Simulation summary

crystal & symmetry & system & measured & method & remark & result \\
\hline
ScInN2 & R-3m & +0.5% biaxial strain in the (0001) plane & - & PET-OMAD-S+D3(BJ) (machine-learned potential) & - & volume 11.6 Å³/atom \\
NaCl-type caesium iodide & - & -1.5% (001) biaxial strain & unstrained CsI (Pm-3m): highest zone-centre phonon = 63.71 cm⁻¹ (measured phonon dispersion) & PBE+D3(BJ)+SOC & without LO-TO splitting & top optical phonon 73 cm-1 \\
Nb$_2$LaCsO$_7$ & P4/mmm & - & - & PW91 & doubtful: it includes the strain energy of another functional's geometry & energy of formation -2.92 eV/atom \\
ordered W$_{0.5}$Mo$_{0.5}$S$_2$ & P$\bar{6}$m2 & (0001) in-plane biaxial strain of +2%, no out-of-plane cell relaxation & unstrained W0.5Mo0.5S2 (alloy, P63/mmc): band gap = 1.4 eV (photoluminescence at ambient conditions) & DFT-HSE06 & - & calculated band gap 1.04 eV \\
NiPt$_2$CoSi$_4$ & Pm & strained +6.75% in shear between [001] and [010] & - & MACE-MPA-0 (machine-learned potential) & - & energy relative to the unstrained cell 18.30 meV/atom; shear stress 6.320 GPa \\
AlCu$_2$N$_2$I & I$\bar{4}$m2 & - & - & DFT-PBE & doubtful & lattice constant c 11.42 Å \\
GaInO$_3$ & R$\bar{3}$ & - & - & DFT-PBEsol & - & hole mass (harmonic mean over directions) 1.711 m_e \\
zincblende cadmium(II) telluride & F$\bar{4}$3m & - & shear modulus = 14.2 GPa, Young's modulus = 37 GPa (zincblende), C11 = 53.3 GPa (cubic, single crystal, 300 K, ultrasonic or resonance frequency), C12 = 36.5 GPa (cubic, single crystal, 300 K, ultrasonic or resonance frequency), C44 = 20.44 GPa (zincblende, 300 K), Poisson's ratio = 0.41 (zincblende) & PET-OMAD-S (machine-learned potential) & - & shear modulus (Hill average) 13.32 GPa; Young's modulus (Hill average) 36.04 GPa; elastic constant C11 51.13 GPa; elastic constant C12 35.42 GPa; elastic constant C44 18.98 GPa; Poisson's ratio (Hill average) 0.352 \\
rutile germanium oxide & P4$_2$/mnm & (001) in-plane biaxial strain of +2%, no out-of-plane cell relaxation & - & DFT-PBE & - & energy relative to the unstrained cell 8.120 meV/atom; mean in-plane stress, positive in tension 6.768 GPa \\
hexagonal WC & P-6m2 & at 10 GPa & WC (P-6m2) at ambient pressure: a = 2.903, c = 2.837 Å; WC (α, hexagonal, P-6m2) at ambient pressure: density = 15.7 g/cm³ (293 K) & DFT-PBE & - & lattice constant a 2.896 Å; lattice constant c 2.829 Å; density 15.83 g/cm³; mean distance to the nearest neighbour 2.190 Å; mean distance from the C site to its 6 nearest neighbours 2.190 Å \\
TaWTiC$_3$ & P3m1 & - & - & DFT-PBEsol & - & lattice constant a 3.085 Å; lattice constant c 7.549 Å; density 11.97 g/cm³; mean distance to the nearest neighbour 2.173 Å; shortest distance from Ta to its first shell of neighbours 2.194 Å; longest distance from Ta to its first shell of neighbours 2.208 Å \\
K$_2$O$_6$BrCl & R3m & ε_[1$\bar{1}$00] = +2.4%, uniaxial & - & DFT (LDA) & - & hole mass (harmonic mean over directions) 2.447 m_e \\